Simulation summary

Li3MgZrN3 in R3m by r2SCAN meta-GGA -> formation enthalpy -1.1 eV/atom
Ti2CuAl5 in P4/mmm by r2SCAN meta-GGA -> formation enthalpy -0.4 eV/atom
Ti2CSe in P63/mmc by r2SCAN meta-GGA -> formation enthalpy -1.2 eV/atom
LiCo₂O₄ in No. 10 by HSE06 hybrid DFT -> formation enthalpy -1.4 eV/atom
Ba2TeO4 in Fmm2 by r2SCAN meta-GGA -> formation enthalpy -2.2 eV/atom
ordered Hf₀.₅Zr₀.₅ in No. 187 by r2SCAN meta-GGA -> formation enthalpy 0.0 eV/atom
AlSbI5 in C2, no spin by r²SCAN+D4 -> formation enthalpy -0.5 eV/atom
BaSn4SbSe4 in R-3m by DFT (PBE) -> formation enthalpy -0.6 eV/atom
Pa₂Pd₂Bi in No. 127 by r²SCAN+rVV10 -> formation enthalpy -0.5 eV/atom
SrAl₂P₂ in No. 194 by r2SCAN meta-GGA -> formation enthalpy -0.9 eV/atom
ScIn(PO₄)₂ in No. 119 by r2SCAN meta-GGA -> formation enthalpy -2.7 eV/atom
KNa₃In₄O₈ in No. 166 by r2SCAN meta-GGA -> formation enthalpy -1.8 eV/atom
Ti2Cu in I4/mmm by r2SCAN meta-GGA -> formation enthalpy -0.1 eV/atom; vs measured: formation enthalpy = -24.6 kJ/mol (calorimetry)
potassium hexachlorotungstate(IV) in No. 139 by r²SCAN+rVV10 -> formation enthalpy -1.7 eV/atom; vs measured: K2WCl6 (Fm-3m): formation enthalpy = -1380 kJ/mol (single crystal, 298 K)
Lu₂Cd₃Sn₃ in No. 166 by r²SCAN+rVV10 -> formation enthalpy -0.4 eV/atom
CsTa₃Te₃ in No. 176 by r²SCAN+rVV10 -> formation enthalpy -0.5 eV/atom
LaIn₃Te₄ in No. 221 by r²SCAN+rVV10 -> formation enthalpy -0.8 eV/atom
Re3B2 in P-3m1 by r²SCAN+rVV10 -> formation enthalpy -0.2 eV/atom
KBeP in No. 129 by HSE06 hybrid DFT -> formation enthalpy -0.4 eV/atom
WTeO₆ in No. 148 by HSE06 hybrid DFT -> formation enthalpy -1.4 eV/atom
VGa₄ in No. 229 by DFT (PBEsol) -> formation enthalpy -0.1 eV/atom
LiHf₂VN₄ in No. 119 by DFT (PBEsol) -> formation enthalpy -1.4 eV/atom
Rh₂UO₆ in No. 136 by r2SCAN meta-GGA -> formation enthalpy -2.0 eV/atom
RbNaSeO3 in P-3m1 by r²SCAN+rVV10 -> formation enthalpy -1.6 eV/atom